DFT results

We ran LDA on CsAuHgTe2 (Cmme, orthorhombic) and found that its volume is 34.1 Å³ per atom.
We ran PBEsol on WTa (Fd-3m, cubic) and found that its volume is 16.5 Å³ per atom.
When MgZn3S2Se2 (R3m, rhombohedral) is calculated with MACE-MPA-0 (machine-learned potential), the volume is 22.8 Å³ per atom.
When Ni2CuAl (P4/mmm) is calculated with r²SCAN+rVV10, the volume is 11.1 Å³ per atom.
We ran rev-vdW-DF2 on CuNb2Sb3 (P-4m2, tetragonal) (-1.5% uniaxial strain along [001]) and found that its volume is 19.8 Å³ per atom.
We ran PBEsol on CrSnO2 (P6_3/mmc, hexagonal) (+0.75% biaxial strain in the (11-20) plane) and found that its volume is 13.2 Å³ per atom.
Experiment gives S (Fddd) a volume of 25.76 Å³/atom (298 K, diffraction). When S (P4_2/mnm, tetragonal) is calculated with rVV10, the volume is 23.3 Å³ per atom.
When RbPCl6 (C2/m, monoclinic) is calculated with HSE12, the volume is 30.4 Å³ per atom.
When Cs2Na2SeTe (P4mm) is calculated with LDA, the volume is 33.7 Å³ per atom.
When W2CoIrNi2Si6 (Fmm2) is calculated with PBEsol, the volume is 14.3 Å³ per atom.
When half-Heusler ZrIrAs (F-43m, cubic) is calculated with MACE-MPA-0 (machine-learned potential), the volume is 19.3 Å³ per atom.
We ran LDA on AgSn2 (R-3m, rhombohedral) and found that its volume is 24.1 Å³ per atom.
When V6RhPd (Pm-3, cubic) is calculated with SCAN, the volume is 13.4 Å³ per atom.
When HgZnTe2 (I-42d) (at 3 GPa) is calculated with PET-OMAD-S (machine-learned potential), the volume is 29.3 Å³ per atom.
We ran r2SCAN on L12 PtCu3 (+3% uniaxial strain along [110]) and found that its volume is 12.6 Å³ per atom.
When CoSnF6 (R-3) is measured, the volume is 13.65 Å³/atom (diffraction). When CoSnF6 (R-3, rhombohedral) is calculated with MACE-MPA-0 (machine-learned potential), the volume is 14.9 Å³ per atom.
We ran PBEsol on Ca2Pd3In (R-3m, rhombohedral) and found that its volume is 19.7 Å³ per atom.
When BiNO2F6 (Cmmm, orthorhombic) (at 3 GPa) is calculated with HSE06+D3, the volume is 12.9 Å³ per atom.
Experiment gives unstrained CrSi2 (P6422) a volume of 12.02 Å³/atom (diffraction). When CrSi2 (Fddd) (+3% biaxial strain in the (001) plane) is calculated with rev-vdW-DF2, the volume is 12.3 Å³ per atom.
Experiment gives unstrained LaNbO4 (C2/c) a volume of 13.85 Å³/atom (diffraction). When LaNbO4 (I4_1/a, tetragonal) (+3% uniaxial strain along [001]) is calculated with r2SCAN, the volume is 14.4 Å³ per atom.
When In2Al3P4Sb (R3m) (+2% biaxial strain in the (11-20) plane) is calculated with PBEsol, the volume is 24.7 Å³ per atom.
We ran PBEsol on RbMoSeO6 (P312) and found that its volume is 15.8 Å³ per atom.
When InGaAl4P2As4 (Cm) (+3% biaxial strain in the (100) plane) is calculated with AM05, the volume is 23.9 Å³ per atom.
We ran PET-MAD-S 1.6 (machine-learned potential) on Rb2PdS2 (Immm, orthorhombic) and found that its volume is 26.3 Å³ per atom.